Crystal; Space group; Functional; V/N [A^3/atom]; experimental value
KIr₂O₄H; R3̄m, #166; r2SCAN meta-GGA; 13.3; -
CsC₈Bi₃; P2₁/m, #11; r²SCAN+rVV10; 21.4; -
KVO₃·H₂O; Pna2₁, #33; r2SCAN meta-GGA; 12.5; -
La₃CS₂; I4/mmm, #139; r²SCAN+rVV10; 24.1; -
Cs₂O; P6₃/mmc, #194; HSE06+D3; 29.8; Cs2O (R-3m): volume 33.10 Å³/atom (diffraction)
TiPb₃O₅; P2₁, #4; r2SCAN meta-GGA; 18.1; -
Mg6As3P; Ia-3; r2SCAN meta-GGA; 23.0; -
NbRh5P; P4/mmm; r2SCAN meta-GGA; 14.3; -
PtK₂As₂; Cmcm, #63; r²SCAN+rVV10; 27.3; -
Cd₂Sr₃P₂Se₂; R3̄m, #166; r2SCAN meta-GGA; 27.0; -
Sr2BeO3; Cmce; r²SCAN+rVV10; 13.1; -
ReMo₂GeSi₅; I4mm, #107; r2SCAN meta-GGA; 13.5; -
V₈TlSe₁₄S₂; P2/m, #10; r2SCAN meta-GGA; 25.6; -
Mg15V2O18; C2/m; r²SCAN+U; 9.6; -
Ta₃TiLiN₅; C2/m, #12; r2SCAN meta-GGA; 10.0; -
K₂TeO₄; Pbcn, #60; r2SCAN meta-GGA; 15.9; K2TeO4 (Pnma): volume 18.52 Å³/atom (diffraction)
AlFePt₂; Pmmn, #59; r2SCAN meta-GGA; 14.2; -
NaHS₄; P1̄, #2; r²SCAN+rVV10; 20.7; -
Y₂VO₈As; I4̄m2, #119; r2SCAN meta-GGA; 13.2; -
Ba10As2Se7; P21/c; r2SCAN meta-GGA; 37.9; -
Mn3MoN4; Pmn21; HSE06 hybrid DFT; 12.9; -
HfMgO₃; R3̄, #148; HSE06 hybrid DFT; 11.5; -
BeCdAgBS₄; I4̄, #82; r²SCAN+rVV10; 17.4; -
Ag₆TeO₈; R3̄, #148; r2SCAN meta-GGA; 13.9; -